Simulation summary

compound	space group	observed	theory	result
CsClF₂	R3̄m, no. 166	-	HSE06	volume 23.2 Å³/atom
InTe	F-43m	InTe (I4/mcm): formation enthalpy = -71.2 kJ/mol (298.15 K, direct synthesis in a calorimetric bomb)	r2SCAN+rVV10	formation energy -0.10 eV/atom